With HSE06+D3(BJ), we obtain for S8Sn3Zr (space group R-3m) a calculated Eg (direct) of 1.216 eV, a harmonic mean of the directional hole effective masses of 0.566 mₑ, an isotropic shear modulus μ (Hill approximation) of 24.79 GPa, an isotropic Young's modulus in the Voigt–Reuss–Hill (VRH) scheme of 62.09 GPa, an elastic stiffness c11 of 133.8 GPa and an elastic stiffness c12 of 36.31 GPa.
With HISS, we obtain for Hf2S2Se4Sn (space group P3m1) (+3% biaxial strain in the (0001) plane) a calculated Eg (direct) of 2.354 eV.
With LDA, we obtain for Ga4O7Sr (space group C2/c) (-0.8% uniaxial strain along [001]) a calculated Eg (direct) of 2.462 eV.
With HLE17, we obtain for GaN3Sc2 (space group Pmmm) (on the lattice of Sc2InN3) a calculated Eg (direct) of 0.829 eV.
With HSE06, we obtain for AgAlI6Rb2 (space group Fm-3m) a calculated Eg (direct) of 0.797 eV.
With HSE06+D3(BJ), we obtain for 2H-stannic sulfide (space group P-3m1) (-1% uniaxial strain along [1-100]) a calculated Eg (direct) of 2.773 eV. As measured, unstrained SnS2 (P-3m1) has a smallest direct gap of 2.88 eV (optical measurement).
Calculations on Sr2SiO4 (distrontium silicate) (space group P2_1/m) (at 4 GPa) with DD-PBE0+SOC yield a calculated Eg (direct) of 8.214 eV.
Calculations on Al5As3Bi3In (space group P3m1) with HSE06 yield a calculated Eg (direct) of 0.200 eV.
Calculations on Al5AsBi2Sb2 (space group R3m) with GW (G0W0 from HSE06) yield a calculated Eg (direct) of 0.802 eV.
With HISS, we obtain for Ga2Na2O2SSe (space group Pm) (-1% biaxial strain in the (001) plane) a calculated Eg (direct) of 4.090 eV.
Calculations on SiH3Br (monobromosilane) (space group Pmn2_1) with HSE06+D3 yield a calculated Eg (direct) of 5.847 eV.
Calculations on Al4CN2O (space group I-42m) (at 6 GPa) with DD-r²SCANH yield a calculated Eg (direct) of 4.340 eV.
With PBEsol, we obtain for Ge7STe6 (space group R-3m) (remark: doubtful: the gap is so narrow that the bands may be crossed or inverted) a calculated Eg (direct) of 0.100 eV.
With SCAN+rVV10, we obtain for brownmillerite In2O5Sr2 a calculated Eg (direct) of 1.354 eV.
Calculations on BeCd3S2Se2 (space group R3m) (+1% biaxial strain in the (10-10) plane) with RS-DDH yield a calculated Eg (direct) of 1.883 eV.
Calculations on Cl6CsMgRh (space group P312) with HSE06 yield a calculated Eg (direct) of 3.629 eV.
With rMGGAC, we obtain for Cd3MgSe4 (space group P-43m) a calculated Eg (direct) of 2.337 eV.
Calculations on In2GaAs3 (space group P3m1) (on the lattice of In2GaP3) with PBE0 yield a calculated Eg (direct) of 1.566 eV.
With HSE06, we obtain for CaMg2Sb2 (space group P-3m1) (+1% uniaxial strain along [11-20]) a calculated Eg (direct) of 1.976 eV.
With r²SCAN+SOC, we obtain for PdRb2S2 (space group Immm) (+1% uniaxial strain along [100], other dimensions held) a calculated Eg (direct) of 1.752 eV.
With DD-RSH-CAM, we obtain for Ca2SSe (space group P-4m2) a calculated Eg (direct) of 5.012 eV.
Calculations on Cd4ZnSeTe4 (space group R3m) with AM05 yield a calculated Eg (direct) of 0.520 eV.
With HISS+SOC, we obtain for Cl4KNaTl2 (space group P2/m) (on the lattice of KNaTl2Br4) a calculated Eg (direct) of 4.717 eV.
Calculations on Al4BiPSb2 (space group R3m) with r2SCAN yield a calculated Eg (direct) of 0.224 eV.